With r²SCAN+U+rVV10, we obtain for LiMnBr$_3$ in P2$_1$/m a mean Mn spin moment together with the spin it induces in its surroundings of 5 μB.

Calculations on a ruthenium-for-aluminum substitution ($\mathrm{Ru_{Al}}$) in a-AlN (average over sites) with HSE06 (remark: this method missed its lab check in oxides; a learned potential made the glass; only 2 of 6 sites gave a value) yield an E$_{vert}$(+2→+3) referenced to the valence band maximum of -0.97 eV and a vertical (Franck–Condon) +2 → +3 transition level below the CBM of 4.57 eV.

Calculations on TaReSi in P$\bar{6}$2m with r2SCAN yield an energy of the lowest-lying plasmon of 22.07 eV and a spectral width of the indefinite-permittivity range of 0.00 eV.

Calculations on Ti3VC4 in Cmmm with r2SCAN yield a per-axis rms displacement of Ti atoms from equilibrium at 0 K of 0.036 Å, a per-axis rms displacement of V atoms from equilibrium at 0 K of 0.039 Å and a per-axis rms displacement of C atoms from equilibrium at 0 K of 0.050 Å.

Calculations on Hf$_3$Zr$_3$MnSb$_2$ in P$\bar{6}$2m with r²SCAN+SOC yield a magnetic anisotropy energy density of 0.96 MJ/m³ and a magnetic anisotropy energy (MAE) of 1.2 meV per magnetic atom.

Calculations on a statistically disordered mixed crystal of (Ni$_x$Mg$_{1-x}$)$_2$V$_2$O$_7$ (x = 0.375) in P2$_1$/c with r²SCAN+U yield a mixing energy of 0.1 meV atom⁻¹, an interaction parameter Ω of 0.002 eV per shared site and a net spin magnetization of 0.00 μB/atom.

With r²SCAN+rVV10 with HSE06 band edges, we obtain for a tetragonal Pt$_2$Si(100) contact to orthorhombic BiCuS$_2$(001) (remark: this method failed a lab check: a barrier's change between two metals on one substrate) a Schottky barrier to the conduction band of 0.16 eV.

With r2SCAN, we obtain for BaAuGa in P-6m2 a Ba-site V$_{zz}$ of -7.98 ×10²¹ V/m², an asymmetry parameter of the electric field gradient at Ba of 0.23, a size of the Ba NMR quadrupolar coupling C$_Q$ of 45.5 MHz, a position of the highest-frequency peak in the barium NQR spectrum of 23.0 MHz, an Au-site V$_{zz}$ of 38.8 ×10²¹ V/m² and an asymmetry parameter of the electric field gradient at Au of 0.04.

With r²SCAN shifted to the HSE06 gap, we obtain for BiMgF$_6$ in R$\bar{3}$ an index of refraction at 589 nm for light polarized perpendicular to the c-axis of 1.58 and an index of refraction for c-polarized light (589 nm) of 1.25.

Calculations on MgAl$_4$S$_7$ in Pmn2$_1$ with r2SCAN yield a highest linear electro-optical (Pockels) coefficient of 0.61 pm/V, a largest EO figure of merit n³r of 4.98 pm/V and a maximum electro-optic figure of merit n³r/ε (ε along the field) of 0.73 pm/V.

Calculations on BaAsS2 in P21/c with HSE06+SOC yield an equilibrium electron-hole pair density of the undoped crystal at 900 K of 1.2e+15 cm^-3.

Calculations on VCu$_3$Zn$_2$ in P4/mmm with r2SCAN yield a convex hull distance ΔE$_{hull}$ of 43 meV atom⁻¹.

With r2SCAN, we obtain for CuS$_2$O$_7$ in P$\bar{1}$ (at T = 300 K) a cutoff frequency for 50% of the phonon heat transport in 100 nm grains of 59 cm-1.

Calculations on recoil-free γ-ray resonance absorption by gold-197 in NiAuIn$_4$ in P4/mmm with r2SCAN yield an Au quadrupole splitting of -0.34 mm/s, an Au-site V$_{zz}$ of -3.19 ×10²¹ V/m² and an asymmetry parameter of the electric field gradient at Au of 0.00.

With r2SCAN, we obtain for recoil-free γ-ray resonance absorption by iridium-193 in IrZnBi in I4/mmm an Ir quadrupole splitting of -2.45 mm/s, an Ir-site V$_{zz}$ of -15.9 ×10²¹ V/m² and an asymmetry parameter of the electric field gradient at Ir of 0.00.

With r2SCAN, we obtain for CaLaMg$_2$Au$_4$ in P4/mmm an Au-site V$_{zz}$ of 1.46 ×10²¹ V/m² and an asymmetry parameter of the electric field gradient at Au of 0.64.

Calculations on a magnesium-on-tungsten antisite ($\mathrm{Mg_{W}}$) in double perovskite barium magnesium tungstate in Fm$\bar{3}$m (growth conditions giving the lowest defect formation energy) with r²SCAN with HSE06 band edges yield a defect formation energy of the -3 charge state for E$_F$ at the valence band edge of 9.20 eV and a defect formation energy of the -4 charge state for E$_F$ at the valence band edge of 11.57 eV.

Calculations on p-type transport in Pb$_3$SnTe$_4$ in Pm$\bar{3}$m with r²SCAN+SOC (remark: The undoped crystal's own electrons and holes change the coefficient by 10 μV/K or more up to 10¹⁹ per cm³ at 300 K, up to 10²⁰ at 600 K and up to 10²⁰ at 900 K, and the second set's often at heavier doping and lower temperature too. Those values, of which some even have their sign reversed, hang on the overlap, and on giving electrons and holes the same relaxation time. r2SCAN can close a real gap. HSE06 gives these bands no gap) yield a thermoelectric power at 300 K and a carrier density of 1e+18 cm⁻³ of 9 μV/K.

With r2SCAN, we obtain for recoil-free γ-ray resonance absorption by gold-197 in BaMgAu$_2$ in R$\bar{3}$m an Au quadrupole splitting of 2.21 mm/s, an Au-site V$_{zz}$ of 20.8 ×10²¹ V/m² and an asymmetry parameter of the electric field gradient at Au of 0.00.

With r2SCAN, we obtain for recoil-free γ-ray resonance absorption by gold-197 in La$_3$Mg$_3$Pt$_2$Au in P$\bar{6}$2m an Au quadrupole splitting of 0.63 mm/s, an Au-site V$_{zz}$ of 5.90 ×10²¹ V/m² and an asymmetry parameter of the electric field gradient at Au of 0.00.

With r²SCAN+rVV10, we obtain for ScP2S6 in R3 a r.m.s. amplitude of thermal vibration of Sc along the c-axis at T = 298 K of 0.133 Å, a r.m.s. amplitude of thermal vibration of Sc transverse to the c-axis at T = 298 K of 0.109 Å, a r.m.s. amplitude of thermal vibration of P along the c-axis at T = 298 K of 0.117 Å, a r.m.s. amplitude of thermal vibration of P transverse to the c-axis at T = 298 K of 0.105 Å, a r.m.s. amplitude of thermal vibration of S along the c-axis at T = 298 K of 0.137 Å and a r.m.s. amplitude of thermal vibration of S transverse to the c-axis at T = 298 K of 0.124 Å.

With r2SCAN, we obtain for V3Zn in Cmmm a Young's modulus (Y) of 124 GPa, a bulk modulus of 107 GPa and a universal anisotropy factor A$_U$ of 1.8.

With r²SCAN+rVV10, we obtain for Ba$_2$Cu$_2$Si in R$\bar{3}$m a g(E$_F$) of 0.29 per eV per atom.

With r²SCAN+rVV10, we obtain for Ag5AuTe6 in P-1 an Au-site V$_{zz}$ of 23.7 ×10²¹ V/m², an asymmetry parameter of the electric field gradient at Au of 0.47, a size of the Au NMR quadrupolar coupling C$_Q$ of 313 MHz and a position of the highest-frequency peak in the gold NQR spectrum of 162 MHz.

Calculations on RhAs$_2$O$_6$ in C2/m with r²SCAN shifted to the HSE06 gap yield a birefringence Δn at long wavelengths of 0.078 and a Δn at 589 nm of 0.114.

With r²SCAN+rVV10 and r²SCAN, we obtain for MgGaAlSe$_4$ in I$\bar{4}$ a polaron-renormalised hole mass of 1.4 m0.

Calculations on Ba2Ti2Fe2As4O in I4/mmm with r2SCAN yield an ω$_p$ of 1.96 eV, a root-mean-square Fermi velocity of 3.88 ×10⁵ m/s, a figure of merit ρ$_{0λ}$ of 51.9 ×10⁻¹⁶ Ω m², an ω$_p$,min of 0.88 eV, a largest intraband plasma frequency of 2.32 eV and an electrical resistivity times electron mean free path (ρ·λ) for transport along the best axis of 37.1 ×10⁻¹⁶ Ω m². Experiment gives Ba2Ti2Fe2As4O (I4/mmm) a plasma energy of 2.68 eV (roughly, in the basal plane, at 300 K, from two-Drude fits to optical conductivity, on a single crystal).

With r2SCAN, we obtain for CoGaAlS$_4$ in P4$_1$22 an antiferromagnetic-to-paramagnetic transition temperature of 64 K, a T$_{MF}$ of 94 K, a Curie-Weiss temperature θ$_{CW}$ of -103 K, a spin wave (SW) bandwidth W$_{SW}$ of 17 meV, a maximum spin wave speed c$_{max}$ of 8.8 km/s and a slowest spin-wave velocity v$_{sw}$ of 5.0 km/s.

With r2SCAN, we obtain for Ti$_2$CoPt in P4/mmm a mean spins by Hirshfeld partitioning (Co) of 1.24 μB.

With r²SCAN+SOC, we obtain for CaHfIrO6 in P-31c an orbital moment per Ir atom for M ∥ [0.16 0 1] of -0.029 μB, an orbital moment per O atom for M ∥ [0.16 0 1] of 0.011 μB, an orbital moment μ$_L$ of Ir with magnetisation parallel to [120] of -0.019 μB and an orbital moment μ$_L$ of O with magnetisation parallel to [120] of 0.012 μB.

With r²SCAN+rVV10 with HSE06 band edges, we obtain for rhombohedral Bi$_2$Te$_3$(0001) covered by orthorhombic YCuS$_2$(001) a VBO (YCuS$_2$ relative to Bi$_2$Te$_3$) of -0.48 eV and a CBO (YCuS$_2$ relative to Bi$_2$Te$_3$) of 2.08 eV.

With r2SCAN, we obtain for YRhIr$_2$B$_2$ in Cmmm an energy of the lowest-lying plasmon of 19.72 eV and a spectral width of the indefinite-permittivity range of 0.00 eV.